DFT results

When AgFeO2 in Cmcm is calculated with B3LYP, the magnetization M is 0.00 μB/atom.
We ran PBE on Sr3HfVO7 in I4mm and found that its magnetization M is 0.08 μB/atom.
We ran r2SCAN on colquiriite-type LiCaCrF6 ((0001)-layered antiferromagnetic order) and found that its magnetization M is 0.00 μB/atom.
When Na3FeO4 in Pmn2_1 is calculated with PBE, the magnetization M is 0.38 μB/atom.
When ReMoSe4 in P-6m2 is calculated with rev-vdW-DF2, the magnetization M is 0.06 μB/atom.
We ran PBE+U on La2FeAlO6 in Fm-3m (pressurized to 3 GPa) and found that its magnetization M is 0.50 μB/atom.
When C15 LuFe2 (ferromagnetic order) is calculated with SCAN, the magnetization M is 1.30 μB/atom. In experiments on LuFe2 (Fd-3m), the saturation moment per atom is 0.99 μB (4.2 K, saturation magnetization).
We ran PBEsol0 on cubic KMnF3 (remark: not the ground state) and found that its magnetization M is 1.00 μB/atom.
We ran r2SCAN on RuCo3GeSi3 in R3 ((0001) biaxial strain, ε = +1.5%) and found that its magnetization M is 0.17 μB/atom.
When MnSbS3 in R-3 (-0.8% biaxial strain in the (0001) plane) is calculated with r2SCAN+rVV10, the magnetization M is 0.00 μB/atom.
When TaVSe5 in I4mm is calculated with r2SCAN, the magnetization M is 0.13 μB/atom.
When FeCrSiGe in P2_1 ((100) biaxial strain, ε = +1%) is calculated with r2SCAN, the magnetization M is 0.90 μB/atom.